DFT results

r-BN [R3m] by DFT-HSE06 → electron effective mass 0.48 m0
LaSF [P4/nmm], under biaxial strain of -0.5% in the (001) plane by PET-MAD-S 1.6 (machine-learned potential) → E_strain 0.449 meV atom⁻¹, half-trace of the in-plane stress tensor (compression negative) -0.762 GPa
InCa2SbO6 [R3] by PBEsol+D3(BJ) → E_form -2.33 eV per atom
K2SrMnV2O8 [P-3m1] by PET-OMat-S (machine-learned potential) → lowest ω_opt(Γ) (< 0 if imaginary) -79.58 cm⁻¹
Ni4Nb3 [I4/mmm], under biaxial strain of +0.75% in the (110) plane by DFT-r2SCAN → electronic density of states near the Fermi level (within about 0.2 eV) 0.608 states/eV per atom, E_strain 1.549 meV atom⁻¹, half-trace of the in-plane stress tensor (compression negative) 2.696 GPa
Mg2Zr4CN [P-3m1] by DFT-r2SCAN → atomic volume 18.6 Å³ per atom
Ti2AsPSe8 [C2/m], under biaxial strain of -2.4% in the (001) plane by r2SCAN+D3(BJ) → distance from selenium to the furthest atom in its first coordination sphere 2.623 Å, strain perpendicular to the (001) plane 0.980 %
Rb2AsSiH [P21/m] by DFT-r2SCAN → compression modulus 23 GPa
CuSrSF [P4/nmm], uniaxial strain ∥ [001]: -3.6%, transverse dimensions constant by DFT-HSE06 → calculated energy gap 3.05 eV [observed: unstrained CuSrSF (P4/nmm): band gap = 3.1 eV]
CH3N3O2Se [P-1], in the unit cell of CH3N3O2S by DSH → calculated energy gap 6.99 eV
HfNbPtS6 [P3m1], -1% uniaxial strain along [11-20] by DFT (LDA) → electronic density of states near the Fermi level (within about 0.2 eV) 0.279 states/eV per atom
In8Al2P8BiSb [Pm], under biaxial strain of -1% in the (010) plane by HSE12s → calculated energy gap 0.59 eV
Sn4PtNiFe2V4 [I-4] by MACE-MPA-0 (machine-learned potential) → elastic stiffness c44 23.59 GPa, isotropic Poisson ratio (VRH) 0.385, longitudinal wave speed c_L in a polycrystal 4.560 km/s, aggregate shear-wave velocity V_S 1.970 km/s, Θ_D (elastic) 255.7 K
InHfZr2N4 [P2/m] by SevenNet-l3i5 (machine-learned potential) → lowest ω_opt(Γ) (< 0 if imaginary) 88.56 cm⁻¹
Cd3Sr2BaO6 [C2] by HLE16 → electron effective mass 0.47 m0
GdH3 [P63/mmc], under biaxial strain of -1% in the (0001) plane by DFT-r2SCAN → electronic density of states near the Fermi level (within about 0.2 eV) 0.023 states/eV per atom, spin polarisation in the vicinity of the Fermi level 83.07 %, largest atomic spin magnetic moment 6.771 μB, E_strain 1.868 meV atom⁻¹, half-trace of the in-plane stress tensor (compression negative) -2.646 GPa
Zn2Ge3 [C2/m] by PET-OMat-S (machine-learned potential) → atomic volume 18.4 Å³ per atom
hexagonal MnRb2F6, AFM, alternating (0001) planes by r2SCANh → calculated energy gap 4.99 eV
SnP2 [Pa-3] by SevenNet-0 (machine-learned potential) (remark: without LO-TO splitting) → top zone-centre optical mode 407 cm⁻¹
ScRhNiSn [I-4m2], on the lattice of ScRhPtSn by DFT-r2SCAN → magnetic moment per atom 0.00 Bohr magnetons per atom
stannite HgCu2SiTe4, at 1 GPa by DFT-HSE06 → atomic volume 27.7 Å³ per atom
Bi2Te3-type In2Te3 by LDA+SOC → calculated energy gap 0.00 eV [observed: In2Te3 (F-43m): band gap = 1.0 eV (298 K)]
AlBiB2O6 [C2] by DFT-PBEsol → shortest bond length from B to its first coordination sphere 1.345 Å, distance from boron to the furthest atom in its first coordination sphere 1.407 Å
CuCa [Pm-3m] by DFT-PBEsol → electronic density of states near the Fermi level (within about 0.2 eV) 0.739 states/eV per atom, average Fermi velocity 6.092 10⁵ m/s, Voigt–Reuss–Hill shear modulus 21.97 GPa, E_VRH 56.25 GPa, elastic stiffness c11 66.41 GPa, elastic stiffness c12 30.83 GPa